First-principles data

| formula | space group | case | method | result | lab value |
|---|---|---|---|---|---|
| ordered Hf0.5Zr0.5O2 | Pmmn | biaxially strained by -2% in the (001) plane | PBEsol | softest optical mode frequency at q = 0 (negative if unstable) 53.10 cm^-1; average high-frequency dielectric constant 5.355; static refractive index n(0) averaged over directions 2.314 | - |
| CuTaS3 | Amm2 | - | PET-OMat-S (machine-learned potential) | softest optical mode frequency at q = 0 (negative if unstable) 57.28 cm^-1 | - |
| Sn2GeSi4 | R3m | - | SevenNet-0 (machine-learned potential) | softest optical mode frequency at q = 0 (negative if unstable) 19.59 cm^-1 | - |
| rock-salt SnTe | Fm-3m | -1.5% biaxial strain in the (001) plane | SevenNet-0 (machine-learned potential) | softest optical mode frequency at q = 0 (negative if unstable) 14.11 cm^-1 | - |
| cubic Laves phase yttrium dialuminide | - | at a pressure of 2 GPa | MACE-MPA-0 (machine-learned potential) | softest optical mode frequency at q = 0 (negative if unstable) 121.9 cm^-1 | - |
| ordered Si0.5Ge0.5 | P-3m1 | - | GFN1-xTB (tight binding) | softest optical mode frequency at q = 0 (negative if unstable) 67.55 cm^-1 | - |
| GaTaC2 | P3m1 | - | PET-OMAD-S (machine-learned potential) | softest optical mode frequency at q = 0 (negative if unstable) 34.77 cm^-1 | - |
| Zn3SiTe | Pmmm | - | LDA | softest optical mode frequency at q = 0 (negative if unstable) -97.93 cm^-1 | - |
| MgCd2HgSe4 | Pmm2 | - | MACE-MPA-0 (machine-learned potential) | softest optical mode frequency at q = 0 (negative if unstable) 25.85 cm^-1 | - |
| WMo | Cmmm | -0.8% uniaxial strain along [001] | PET-OMat-S (machine-learned potential) | softest optical mode frequency at q = 0 (negative if unstable) 140.1 cm^-1 | - |
| matlockite-type BaFCl | P4/nmm | on the lattice of BaFBr | optB88-vdW | softest optical mode frequency at q = 0 (negative if unstable) 75.93 cm^-1 | - |
| Zn2HgSeTe2 | P3m1 | - | WC | softest optical mode frequency at q = 0 (negative if unstable) 18.98 cm^-1 | - |
| CdHgZnSe3 | Imm2 | - | Stillinger-Weber (force field) | softest optical mode frequency at q = 0 (negative if unstable) 60.21 cm^-1 | - |
| Cd2HfSnO6 | C2/m | - | LDA | softest optical mode frequency at q = 0 (negative if unstable) 27.24 cm^-1 | - |
| La2LuAlO6 | R3 | - | MACE-MPA-0 (machine-learned potential) | softest optical mode frequency at q = 0 (negative if unstable) 117.7 cm^-1 | - |
| zircon-type thorium orthogermanate | - | -3% axial strain along [100] at fixed cross-section | PBEsol | softest optical mode frequency at q = 0 (negative if unstable) 55.69 cm^-1; average high-frequency dielectric constant 4.046; static refractive index n(0) averaged over directions 2.011 | unstrained ThGeO4 (I41/amd): refractive index 1.954 (at 589 nm, along c, polarizing microscope) |